DFT results

Experiment gives NaCaAsO4 (Pnma) a volume of 14.32 Å³/atom (173 K, diffraction). At the r²SCAN+rVV10 level, NaCaAsO$_{4}$ (Cmcm) shows a V/N of 13.5 Å³ per atom.
According to r²SCAN+rVV10, GdSc$_{30}$NbTe$_{16}$S$_{32}$ (P1) has an E$_{f}$ of -1.89 eV atom⁻¹.
At the r2SCAN meta-GGA level, the niobium vanadium oxide NbVO$_{5}$ (P4/nmm) shows an E$_{f}$ of -2.69 eV atom⁻¹.
At the r2SCAN meta-GGA level, the iron nickel sulfide Fe$_{2}$Ni$_{2}$S (I4/m) shows a magnetic moment of 1.49 μ_B/atom.